First-principles data

formula, space group, theory, bulk modulus B_0 [GPa], observed
rock-salt ZnO, Fm-3m, rigid-ion Morse (force field), 191, "bulk modulus = 202.5 GPa (powder, 300 K, high-pressure X-ray diffraction)"
In4NPAs2, R3m, PET-OMat-S (machine-learned potential), 58, -
wurtzite AlN, P63mc, PET-MAD-S 1.6 (machine-learned potential), 193, "bulk modulus = 210 GPa (wurtzite, 300 K)"
MoZrN2, P4/mmm, vdW-DF, 251, -
In2GaAs3, P3m1, DFT-PBE, 51, -
BaPtCd, P-6m2, DFT-PBEsol, 52, -
In3PSb2, I-4m2, PET-MAD-S 1.6 (machine-learned potential), 49, -
NaLaHf2O6, Cmmm, DFT-PBE, 150, -
Y5LuTa2O14, C2/m, SevenNet-l3i5 (machine-learned potential), 141, -
BaSrCuO3, Imm2, SevenNet-l3i5 (machine-learned potential), 88, -
ordered Cd0.25Zn0.75O, Cm, MACE-MPA-0 (machine-learned potential), 113, -
Cs2RbTaO8, I-42m, DFT-r2SCAN, 31, -
Ti3NbNi2Al6, P2/m, PET-OMat-S (machine-learned potential), 127, -
Hf2N2S, P-3m1, DFT-PBEsol, 181, -
YScAl2N4, R-3m, PET-OMAD-S+D3(BJ) (machine-learned potential), 217, -
CoAl7, P-6m2, PET-OMat-S (machine-learned potential), 83, -